Calculated properties

* rhombohedral MgHg3S2Se2 in R3m, lattice parameters set to MgPb3S2Se2 values: HSE06 calculated smallest direct gap 0.649 eV
* monoclinic copper germanium selenide (Cu2GeSe3) in Cc, ε_[100] = +0.5%, uniaxial: HSE06 calculated smallest direct gap 0.417 eV; vs experiment: unstrained Cu2GeSe3 (Cc): band gap = 0.81 eV (300 K, optical absorption edge)
* hexagonal barium monoxide (BaO) in P6_3mc: SOGGA calculated smallest direct gap 2.448 eV; vs experiment: BaO (NaCl type, Fm-3m): smallest direct gap = 3.98 eV (single crystal, 2 K, direct gap at X point)
* orthorhombic trifluorophosphine (PF3) in Ama2, under biaxial strain of +1.5% in the (100) plane, other dimensions fixed: r2SCAN+D4 calculated smallest direct gap 6.414 eV
* tetragonal Ba3In2O6 in I4/mmm, -1.6% (001) biaxial strain: HSE06 calculated smallest direct gap 3.042 eV, median energy of the optical transitions 9.541 eV
* triclinic Sr2Pb4O4BrCl3 in P1: GW (G0W0 from r2SCAN) calculated smallest direct gap 3.643 eV
* monoclinic Y3ScIn4O12 in Pm: HSE06 calculated smallest direct gap 4.311 eV
* tetragonal silver gallium telluride (AgGaTe2) in I-42d: HSE06 calculated smallest direct gap 1.188 eV, hole mass (harmonic mean over directions) 0.211 m_e; vs experiment: band gap = 1.32 eV (chalcopyrite, 300 K)
* Cl in P21/c: TASK calculated smallest direct gap 2.618 eV
* tetragonal AgZnAsO4 in I-4: HSE06 calculated smallest direct gap 3.385 eV
* tetragonal LiAgIn2Se4 in I-4, under biaxial strain of +2% in the (100) plane, other dimensions fixed: PBE0 calculated smallest direct gap 2.344 eV
* BaIrRhO6 in P312, at 4 GPa: HSE06 (remark: doubtful) calculated smallest direct gap 0.547 eV